Simulation summary

Ga5P2As3 (Imm2) / PET-OMat-S+D3(BJ) (machine-learned potential) / Debye temperature (elastic) 352.4 K
boron antimonide (R-3m, #166) / MACE-MPA-0 (machine-learned potential) / volume 18.9 Å³/atom
Y3CuPbS7 (P63, #173) / PBEsol / ΔHf -1.40 eV per atom
TiCrNiAl (F-43m, #216), +1.2% uniaxial strain along [001] / HSE06 (remark: without LO-TO splitting) / top zone-centre optical mode 318 cm^-1
Hg3STeSe (Cc) / LDA / highest Γ-point phonon frequency of the simulation cell 265.2 cm^-1 / alloy formation enthalpy from the Cc parent compounds Hg3SSe2 and Hg3STe2 2.373 meV atom⁻¹
ordered PSeBr0.75Cl0.25 (Cm, #8) / r2SCAN+D3(BJ) / average electron effective mass 0.42 m0
delafossite AgInO2 (R-3m), -3% uniaxial strain along [11-20] / HSE06 / calculated direct band gap 2.492 eV / E(ε) − E(0) 6.401 meV atom⁻¹ / uniaxial stress (tension positive) -4.691 GPa; vs measured: unstrained AgInO2 (3-layer polytype, R-3m): smallest direct gap = 3.0 eV (powder, diffuse reflectance)
Cu2Au3Sn (C2/m) / WC (remark: doubtful: it includes the strain energy of another functional's geometry) / alloy formation enthalpy from the C2/m parent compounds Cu5Sn and Au5Sn -11.15 meV atom⁻¹